Calculated properties

rSCAN gives Mo₂N₄WZr [P2/m, monoclinic] a mean density of states in a window of roughly ±0.2 eV centred on E_F of 0.448 states/eV per atom.

PET-OMat-S (machine-learned potential) gives CsRbSn2I6 [P4/mmm] a volume per atom of 50 A^3/atom.

PBE gives La2CuAl [P4/mmm] (-0.5% uniaxial strain along [001]) a volume per atom of 26 A^3/atom.

r²SCAN predicts that Li5PS4Cl2 [Amm2] (-1% biaxial strain in the (001) plane) has a longest S bond length in the first coordination shell of 2.048 Å and an ε_⊥ (normal to the (001) plane) of 0.738 %.

r2SCANh predicts that Pb₂SSe₂TeZn₂ [P3m1, trigonal] has a calculated E_gap of 1.2 eV.

PBE gives FeMn₂Ni [P4/mmm, tetragonal] (biaxially strained by -2.25% in the (100) plane) a magnetic moment of 1.8 μB per atom.

PBE predicts that Ag3Cu2NiAl2 [Amm2] has a volume per atom of 15 A^3/atom.

PBE predicts that a 2D sheet of ordered W₀.₅Mo₀.₅Se₂ (in-plane uniaxial ε = +0.75%, ⊥ shortest lattice translation) has an ionization potential (IP) of 5.2 eV.

r²SCAN gives InLa₆Mg [P4/mmm, tetragonal] (using the MgLa₆Al cell parameters) a mean density of states in a window of roughly ±0.2 eV centred on E_F of 1.249 states/eV per atom.

PBEsol predicts that InN₃Sc₂ [P-3m1, trigonal] has a calculated min. direct gap of 2.073 eV.

SevenNet-l3i5 (machine-learned potential) predicts that KNi₂O₄Rb₃ [Amm2, orthorhombic] (biaxially strained by +2.4% in the (001) plane) has a volume per atom of 24 A^3/atom.

PBEsol predicts that MnZn [Pm-3m, cubic] has a cell parameter a of 2.936 Å, a D_calc of 7.893 g/cm^3 and a mean nearest-neighbour (NN) spacing of 2.543 Å. In the lab, it shows a = 3.07 Å (diffraction).

PBEsol predicts that AuCl₆Tl₂Y [Fm-3m, cubic] has a harmonic mean of the directional hole effective masses of 0.823 mₑ.

PBEsol predicts that AlC₃InN₆ [R3c, rhombohedral] has an enthalpy of formation of -0.2 eV atom⁻¹.

SevenNet-l3i5 (machine-learned potential) predicts that Ba₂O₆RuZr [Fm-3m, cubic] has a volume per atom of 14 A^3/atom.

GFN1-xTB (tight binding) gives 4H-Ge [P63/mmc] (-3% biaxial strain in the (10-10) plane) a lowest q = 0 optical phonon frequency ν_opt (minus sign if imaginary) of 38.91 cm⁻¹.

GW (G0W0@PBE) gives rock-salt sodium bromide [Fm-3m, cubic] a calculated E_gap of 6.8 eV. In experiments on it, the band gap is 7.5 eV (NaCl structure, approximate value).

PBEsol gives wurtzite Si₀.₅Ge₀.₅ (uniaxial [1-100] strain of -1.5%) a cell parameter a of 3.860 Å, a unit-cell parameter c of 6.452 Å, a D_calc of 3.981 g/cm^3, a mean nearest-neighbour (NN) spacing of 2.376 Å, a shortest Si–neighbor distance in the first coordination shell of 2.376 Å and a longest Si bond length in the first coordination shell of 2.407 Å.

r²SCAN gives ordered FeSn₀.₅Si₀.₅ [P-6m2, hexagonal] a magnetic moment of 0.9 μB per atom.

vdW-DF predicts that I₄Sb [Imma, orthorhombic] has a volume per atom of 47 A^3/atom.

rSCAN predicts that LuNO₂Zr [Pmma, orthorhombic] has an effective mass of electrons of 0.40 mₑ.

PBEsol gives ordered AlP₀.₇₅As₀.₂₅ [Pmm2, orthorhombic] a D_calc of 2.712 g/cm^3 and a mean nearest-neighbour (NN) spacing of 2.382 Å.

PBEsol gives rock-salt CsCl [Fm-3m] a low-frequency dielectric constant of 6. Experimentally, CsCl (Pm-3m) has a static permittivity of 7.2 (table mostly at 300 K).

r²SCAN gives a sheet of CuTeMoO6 an ionization potential (IP) of 7.7 eV.

PBEsol predicts that rock-salt lanthanum monoantimonide [Fm-3m, cubic] (biaxially strained by +1.5% in the (001) plane, cell otherwise fixed) (remark: without LO-TO splitting) has a top zone-centre optical mode of 133 cm⁻¹.

SevenNet-0 (machine-learned potential) predicts that GaInO₆Sc₂ [P-3m1, trigonal] (biaxially strained by -1% in the (0001) plane) has an E(ε) − E(0) of 3.062 meV per atom and a mean biaxial stress (tension positive) of -3.947 GPa.

MACE-MPA-0 (machine-learned potential) gives magnesium telluride (MgTe) [Fm-3m, cubic] (pressurized to 3 GPa) a volume per atom of 25 A^3/atom. When MgTe (P63mc) at ambient pressure is measured, the volume is 33.00 Å³/atom (diffraction).

LDA gives Cl₄HfI₄Zr [P2, monoclinic] (remark: doubtful) a harmonic mean of the directional hole effective masses of 1.093 mₑ.

PBEsol predicts that F₆Na₂Ni [Fm-3m, cubic] has an effective mass of electrons of 1.67 mₑ.

HSEsol predicts that ordered SnS₀.₅Se₀.₅ [Pmn2₁, orthorhombic] has a calculated min. direct gap of 1.223 eV.

PET-OMat-S (machine-learned potential) gives tsumoite (bismuth monotelluride) (remark: doubtful: it includes the strain energy of another functional's geometry) an enthalpy of formation of -0.2 eV atom⁻¹. In the lab, BiTe (P-3m1) shows a formation enthalpy of -34 kJ/mol, or -0.1762 eV/atom (298 K, EMF of concentration cells).

PET-OMat-S+D3(BJ) (machine-learned potential) predicts that B₂NP [Amm2, orthorhombic] has an enthalpy of formation of -0.2 eV atom⁻¹.